crystal & space group & case & theory & remark & result & measured \\
\hline
Ag2Te & P63/mmc & - & SG4 & without LO-TO splitting & top optical phonon 156 cm⁻¹ & - \\
TaNbS2Se2 & P3m1, #156 & - & r2SCAN+rVV10 & - & volume 21 Å³ per atom & - \\
Li2SrCaSb2 & P-3m1, #164 & - & PBEsol & doubtful: the gap is so narrow that the bands may be inverted & mean electron mass 0.38 electron masses & - \\
Cs3NaS & Pm-3m, #221 & - & PET-MAD-S 1.6 (machine-learned potential) & - & shear modulus (Hill average) 3.59 GPa; Young's modulus (Hill average) 9.35 GPa; elastic constant C11 19.65 GPa; elastic constant C12 1.98 GPa; elastic constant C44 1.76 GPa; Poisson's ratio (Hill average) 0.302 & - \\
BaCaTe2 & P4/mmm & - & PBEsol & - & lowest optical phonon at the zone centre (negative if imaginary) 41.08 cm⁻¹ & - \\
Li2Zn & Cmcm & - & r2SCAN & - & energy of formation -0.1 eV per atom & - \\
Mg2Hg2SSe3 & P3m1, #156 & (10-10) biaxial strain, ε = -3% & PET-OMAD-S (machine-learned potential) & - & energy relative to the unstrained cell 9.034 meV/atom; mean in-plane stress, positive in tension -1.824 GPa & - \\
MgZr3O & Pm-3m, #221 & - & HSE06 & - & volume 18 Å³ per atom & - \\
LaIrGaN & P4/nmm, #129 & same cell size and shape as LaPtGaN & BEEF-vdW & - & calculated band gap 0.0 eV & - \\
In3Ga2AsSb4 & R3m, #160 & - & r2SCAN & without LO-TO splitting & top optical phonon 241 cm⁻¹ & - \\
Sr3SnS4 & Pmm2, #25 & under 6 GPa pressure & HSE06 & - & calculated band gap 0.8 eV & - \\
β-hafnium molybdate & C2/c, #15 & (001) biaxial strain, ε = +2% & PBEsol & - & volume 13 Å³ per atom & - \\
Sc2InGaN4 & Cmmm & - & r2SCAN & - & density 6.052 g/cm³; mean distance to the nearest neighbour 2.201 Å; lattice constant a 6.336 Å; lattice constant b 9.086 Å; lattice constant c 3.150 Å; mean distance from the Ga site to its 6 nearest neighbours 2.181 Å & - \\
FeAsS4 & C2/m, #12 & - & rVV10 & not the ground state & lowest optical phonon at the zone centre (negative if imaginary) 131.8 cm⁻¹ & - \\
PbO2 (lead(IV) oxide) & C2/m, #12 & - & SevenNet-0 (machine-learned potential) & - & volume 16 Å³ per atom & PbO2 (P42/mnm): volume 13.87 Å³/atom (diffraction) \\
WRh3 & Pm-3m, #221 & - & PBEsol & - & elastic constant C44 208.5 GPa; Drude plasma energy (mean over directions) 5.322 eV; resistivity times mean free path, ρλ (mean over directions) 8.663 10⁻¹⁶ Ω m²; Poisson's ratio (Hill average) 0.267; longitudinal speed of sound in a polycrystal 6.141 km/s; transverse speed of sound in a polycrystal 3.464 km/s & - \\